YMoB4 (Pbam) | G0W0 with the Wannier-Mott model (from r²SCAN) (remark: estimated for the indirect exciton, with the direct one at 0.50 eV, and with the binding by the Wannier-Mott model) | theoretical optical energy gap from BSE on top of G0W0: 0.39 eV; vs lab value: band gap 0.28 eV (resistivity vs temperature)
barium hafnium titanium oxide (Ba2HfTiO6) (P4mm), (102) slab | r²SCAN+rVV10 | surface energy σ: 1.53 J/m^2
stannite SnCdCu2S4 | DD-r²SCANH with spin-orbit coupling | theoretical energy gap: 0.89 eV; vs lab value: band gap 1.38 eV
ScVGe (I4/mmm), no spin | r2SCAN | enthalpy of formation: -0.64 eV per atom
rock-salt TmN | r2SCAN | enthalpy of formation: -2.13 eV per atom; vs lab value: formation enthalpy -334 kJ/mol (rock salt)
MgHfCu4 intermetallic (F-43m) | r2SCAN | density ρ: 8.96 g/cm^3 | formation energy with respect to competing phases: 8 meV atom⁻¹ | atomization energy per atom: 4.09 eV per atom | N(E_F): 0.28 per eV per atom
Nb4Mo3Ru intermetallic (Pmmm) | r2SCAN | theoretical energy gap: 0.00 eV
zinc scandium oxide (Zn2Sc2O5) (R3m) | HSE06 | theoretical energy gap: 4.29 eV